When BaSrHfTiO6 [Cm] is calculated with PW91 (remark: doubtful), the hole effective mass mh* harmonically averaged over directions is 1.240 mₑ.
We ran DFT (r2SCAN) on the (110) surface of CaF2-type NiSi2 (7.6 Å slab) and found that its D(E) averaged from about 0.2 eV below to about 0.2 eV above EF is 0.229 states/eV per atom.
When the (110) surface of TiVMnFe [P4mm] (4.1 Å slab) is calculated with DFT (PBEsol) (remark: doubtful), the specific surface energy is 2.91 J/m^2.
When the (11-20) surface of ordered CdS0.5Se0.5 [P3m1] (4.3 Å slab) is calculated with DFT (PBE), the average nearest-neighbor distance ⟨dNN⟩ is 2.516 Å, the distance between the top and bottom atomic planes of the slab is 2.732 Å and the smallest interatomic separation is 2.482 Å.
When a thin (10-10)-oriented layer of Ti (with a thickness of about 13 Å) is calculated with DFT (PBE), the cell parameter a is 2.940 Å, the lattice parameter b is 4.652 Å, the average nearest-neighbor distance ⟨dNN⟩ is 2.846 Å and the height difference Δz between the highest and lowest atoms is 10.83 Å.
When a neutral aluminum vacancy (site 2 of 2) in ordered In0.5Ga0.5AlO3 [Cm] (30 atoms per supercell) is calculated with DFT (LDA), the total magnetization of the cell is 2.998 Bohr magnetons and the largest local magnetic moment (spin contribution) is 0.540 Bohr magnetons.
We ran DFT (PBE) on the (11-20) surface of rhombohedral GeTe (12.7 Å slab) and found that its specific surface energy is 0.23 J/m^2.
When neutral carbon on the nitrogen site in Fe8CN [Fm-3m] (40 atoms per supercell) is calculated with DFT (PBE), the D(E) averaged from about 0.4 eV below to about 0.4 eV above EF is 1.074 states/eV per atom, the spin polarisation in the vicinity of the Fermi level is -37.23 %, the total magnetization of the cell is 70.03 Bohr magnetons and the largest local magnetic moment (spin contribution) is 3.043 Bohr magnetons.
We ran HSE06@PBE on the (11-20) surface of NaYS2 [R-3m] (7.9 Å slab) and found that its computed minimum vertical band gap is 3.601 eV.
We ran rev-vdW-DF2 on a 2D sheet of CuAlSe2 [Amm2] (3-layer stack) and found that its D(E) averaged from about 0.2 eV below to about 0.2 eV above EF is 0.198 states/eV per atom.
Experimentally, NbN (Fm-3m) has a volume of 10.57 Å³/atom (diffraction). We ran DFT (PBE) on NbN [Fm-3m] and found that its volume per atom is 10.9 Å³ per atom.
We ran HSE06@PBE on a 2D sheet of α-PbO (2-layer stack) and found that its ionization potential is 5.00 eV.
We ran DFT (PBE) on a neutral nitrogen vacancy (site 3 of 4) in In5GaN6 [Pmm2] (24 atoms per supercell) and found that its mean outward displacement of first-shell atoms from the defect site is -0.007 Å and its maximum atomic displacement in the host lattice is 0.222 Å.
When the (0001) surface of ordered Si0.5Ge0.5 [P-6m2] (19.4 Å layer with hydrogen surface passivation) is calculated with HSE06@PBE, the E_vac − E_CBM is 3.43 eV.
We ran hybrid DFT (HSE06) on the (110) surface of half-Heusler YAuSn [F-43m] (7.0 Å slab) and found that its computed E_gap is 0.00 eV.
When the (010) surface of ordered Hf0.5Zr0.5O2 [Pc] (5.3 Å slab) is calculated with DFT (PBEsol), the E_vac − E_CBM is 3.28 eV.